Simulation summary

MnP-type platinum monogermanide (Pnma), -0.5% equibiaxial strain in (001) by PBEsol => unit-cell parameter a 5.711 Å, b lattice parameter 3.683 Å, unit-cell edge length c 6.124 Å, mass per unit volume 13.80 g/cc, average distance from each atom to its closest neighbor 2.484 Å, shortest Ge nearest-neighbour distance 2.484 Å [measured: PtGe (Pnma): a = 5.75, b = 3.72, c = 6.11 Å (powder, X-ray diffraction, on the paper's own axes)]
ordered Ga0.5Al0.5P (P3m1), under an applied pressure of 20 GPa by LDA => unit-cell parameter a 3.617 Å, unit-cell edge length c 5.994 Å, mass per unit volume 3.880 g/cc, average distance from each atom to its closest neighbor 2.223 Å